LDA predicts that In$_2$S$_3$ (Imm2) has an enthalpy of formation of -0.60 eV per atom. Experiment gives In2S3 (I41/amd) a formation enthalpy of -0.74 eV/atom (298 K, thermochemical tables).
PBEsol predicts that Au8PbGe3 (P-4m2) (remark: doubtful: the cell and its end members may not have kept one structure) has a mixing energy relative to Au$_2$Pb and Au$_2$Ge in the Fd-3m structure of -9.988 meV atom⁻¹.
LDA gives a (110) slab of PdNiSi$_2$ (Pmm2) (6.8 Å film) a workfunction of 5.05 eV.
GFN1-xTB (tight binding) gives TaMo$_3$S$_4$Se$_4$ (P3m1) (remark: doubtful: it relaxed to a cell whose proportions differ from the given one's by over 8%) a D(E) averaged from about 0.4 eV below to about 0.4 eV above E$_F$ of 0.271 states/eV per atom.
vdW-DF2 gives an atomically thin sheet of MoReS$_4$ (Pmma) (2 layers) a workfunction of 4.70 eV.
PBEsol predicts that a (100) slab of YNi$_2$B$_2$C (I4/mmm) (7.0 Å film) has an average nearest-neighbor distance ⟨d$_{NN}$⟩ of 1.822 Å, a slab thickness between the outermost nuclei of 5.458 Å and a shortest interatomic distance of 1.457 Å.
PBE gives a (001) slab of ordered Hf$_{0.5}$Zr$_{0.5}$O$_2$ (P2$_1$) (15.8 Å film) an average nearest-neighbor distance ⟨d$_{NN}$⟩ of 2.064 Å, a slab thickness between the outermost nuclei of 15.08 Å and a shortest interatomic distance of 1.922 Å.
r²SCAN predicts that a (0001) slab of Li$_3$Al$_2$ (R-3m) (18.8 Å film) has a workfunction of 4.30 eV.
PET-OMAD-S (machine-learned potential) gives HgGa$_2$Te$_4$ (I-42m) a mean atomic volume of 30.9 Å³/atom.
PBE gives Hg incorporated on the Al sublattice in ordered In$_{0.5}$Al$_{0.5}$N (I-42d) (1 in 10) a computed width of the largest electronic gap close to E$_F$ of 0.662 eV and a computed electronic gap between occupied and empty levels of 0.000 eV. Experiment gives In0.5Al0.5N (alloy, wurtzite, P63mc) an optical gap of 2.56 eV (film, sputtered on sapphire, degenerate n-type 10^20-10^21 cm-3, Burstein-Moss shifted).
PBE predicts that the (10-10) surface of HfZr2CN2 (P-3m1) (5.6 Å film) has a D(E) averaged from about 0.2 eV below to about 0.2 eV above E$_F$ of 0.554 states/eV per atom.
PBEsol gives N substituting for O in CuO (P42/mmc) (1 in 16) a cell length a of 2.895 Å, a lattice parameter c of 5.093 Å, a mean distance between the dopant and its 4 nearest neighbours of 1.889 Å and a change in average atomic volume of -0.361 %.
r2SCAN+rVV10 gives the (11-20) surface of Al2AsSb (R3m) (6.3 Å film) (remark: doubtful: it includes the strain energy of another functional's geometry) a surface energy per unit area of 0.83 J/m2.
PBE+D3(BJ) predicts that ordered In$_{0.2}$Ga$_{0.4}$Al$_{0.4}$As (R3m) has a computed width of the largest electronic gap close to E$_F$ of 0.541 eV and a computed electronic gap between occupied and empty levels of 0.541 eV.
PET-OMAD-S (machine-learned potential) predicts that In3GaPSb2As (Pmm2) has a mean atomic volume of 29.0 Å³/atom.
HSE06 gives the (11-20) surface of CdBe4S3Se2 (R3m) (3.6 Å film) a computed lowest direct band-gap energy E$_{dir}$ of 4.298 eV.